Simulation summary

Within BEEF-vdW, cubic CsSnCl3 (Pm-3m) is found to have a lattice parameter a of 5.686 angstrom. As measured, it has a = 5.589 Å (powder XRD).
Within HSEsol, lutetium oxide (Lu2O3) (Ia-3) is found to have a B0 of 169 GPa. When Lu2O3 (Ia-3) is measured, the bulk modulus is 139.74 GPa (Mn2O3 type, polycrystal, 293 K, adiabatic, 96% dense, resonance).
magnesium silicide (Mg2Si) (Fm-3m) was studied in HSEsol, where its ε∞ equals 12.9. When it is measured, the electronic permittivity is 13.3.
Within DFT-LDA, orthorhombic YF3 (Pnma) is found to have a lattice parameter a of 6.303 angstrom, a b-axis length of 6.746 angstrom and a unit-cell edge length c of 4.262 angstrom. In the lab, YF3 (Pnma) shows a = 6.353, b = 6.85, c = 4.393 Å (diffraction, on the paper's own axes).
Within vdW-DF2, intermetallic PrNi5 (P6/mmm) is found to have a lattice parameter a of 5.128 angstrom and a unit-cell edge length c of 4.079 angstrom. Experimentally, PrNi5 (P6/mmm) has a = 4.95, c = 3.97 Å (Zn5Ca type).
D022 VNi3 was studied in r²SCANh, where its average volume per atom equals 10.7 Å3/atom. When it is measured, the volume is 11.31 Å³/atom (diffraction).
Within vdW-DF3-opt2, Cr2N (P-31m) is found to have a spin moment per Cr atom of 0.00 μ_B.
tetragonal BaTiO3 was studied in HSE06+D3, where its shear modulus (isotropic average) equals 99.9 GPa, its isotropic modulus of elasticity E equals 245 GPa, its isotropic Poisson's ratio equals 0.225, its elastic modulus C11 equals 330 GPa, its elastic modulus C12 equals 113 GPa and its elastic modulus C13 equals 95.1 GPa. Experimentally, it has a shear modulus of 38 GPa (ceramic, 298 K, about 99% dense, ultrasonic), a Young's modulus of 105 GPa (ceramic, poled, typical value), a Poisson's ratio of 0.3 (ceramic, approximate value), a C11 of 222 GPa, a C12 of 108 GPa (tetragonal, single crystal, 296 K) and a C13 of 123 GPa (tetragonal, 298 K).
Within vdW-DF2, jeppeite (K2Ti6O13) (C2/m) is found to have a formation energy of -3.26 eV atom⁻¹.
double perovskite Sr2AlNbO6 was studied in r²SCANh (remark: of the electrons alone, at long wavelengths), where its refraction index equals 2.01 and its birefringence magnitude equals 0.000.
Within RPBE, NaBa4Sb3O12 (Im-3m) is found to have a lattice parameter a of 8.495 angstrom. Measurements on it find a = 8.221 Å (cubic).
demicheleite-(Br) (BiSBr) was studied in revTPSS, where its lattice parameter a equals 8.177 angstrom, its b-axis length equals 4.046 angstrom and its unit-cell edge length c equals 10.121 angstrom. Experimentally, BiSBr (Pnma) has a = 8.155, b = 4.064, c = 9.86 Å (powder X-ray diffraction, on the paper's own axes).
Within r²SCAN+D4, tetragonal CeC2 (I4/mmm) is found to have a spin moment per Ce atom of 0.71 μ_B. When CeC2 (I4/mmm) is measured, the ordered moment is 1.74 μB (for Ce, 5 K, neutron powder diffraction).
Within r²SCAN+rVV10, yttrium nickel germanide (YNiGe3) (Cmmm) is found to have a longitudinal sound speed of 5.46 km s⁻¹, a transverse sound speed cT of 3.21 km s⁻¹ and a Debye temperature TD of 405 K. In experiments on it, the Debye temperature is 236 K (from the heat capacity, on a single crystal).
rock-salt CoO (Fm-3m) was studied in AM05 (remark: without LO-TO splitting), where its highest-frequency Γ mode without LO–TO splitting equals 358 cm⁻¹. Measurements on it find a highest zone-centre phonon of 336 cm⁻¹ (at room temperature, by infrared reflectivity, on a single crystal).
Within r²SCAN, intermetallic Pd2HfGa (Fm-3m) is found to have an average volume per atom of 16.2 Å3/atom.
Within PBE+U, orthorhombic perovskite NaMnF3 is found to have a spin moment per Mn atom of 4.26 μ_B.
Mo (Im-3m) was studied in HSEsol, where its average volume per atom equals 15.2 Å3/atom. Measurements on it find a volume of 15.57 Å³/atom (diffraction).
Within HSEsol, potassium fluoride (KF) (Fm-3m) is found to have a static εr of 5.8. When it is measured, the static permittivity is 5.46 (tabulated).
Within LAK, rock-salt YSb (Fm-3m) is found to have a lattice parameter a of 6.304 angstrom. In experiments on it, a = 6.165 Å (single crystal, 293 K, single-crystal X-ray diffraction).
Within PBE+U, spinel Co3O4 is found to have an ω_max(Γ) with LO-TO splitting of 675 cm⁻¹.
Within r²SCAN+D4, cubic SiP2O7 (Pa-3) is found to have a formation energy of -2.51 eV atom⁻¹.
Within r²SCAN, barium titanium oxide (BaTi5O11) (P21/c) is found to have a formation energy of -3.37 eV atom⁻¹.
barium yttrium indium telluride (Ba2YInTe5) (Cmc21) was studied in r²SCAN+D3, where its formation energy equals -1.58 eV atom⁻¹.
Within r²SCAN0, alpha-Na2B4O7 is found to have a computed smallest direct gap of 7.56 eV.
Within HSE, EuZn2P2 (P-3m1) is found to have a Debye temperature TD of 354 K.
cubic perovskite RbCoF3 was studied in HSEsol, where its computed smallest direct gap equals 4.85 eV.
Within rev-vdW-DF2, KBaB5O9 (P21/c) is found to have a computed smallest direct gap of 4.99 eV.
Within optB88-vdW, iron oxide (Fe4O5) (Cmcm) (remark: in its own antiferromagnetic order) is found to have a magnetic moment per atom of 0.00 μB/atom.
CsYTe3O8 (R-3) was studied in r²SCAN0, where its lattice parameter a equals 7.272 angstrom and its unit-cell edge length c equals 29.021 angstrom. Experiment gives it a = 7.377, c = 28.933 Å (298 K, diffraction).
cerium vanadium oxide (CeVO4) (I41/amd) was studied in HSE06+D3, where its formation energy equals -3.13 eV atom⁻¹.
Within B3LYP, kagome Fe3Sn2 is found to have a spin moment per Fe atom of 2.96 μ_B. As measured, it has an ordered moment of 2.1 μB (single crystal, for Fe, 5 K, saturation magnetization per Fe).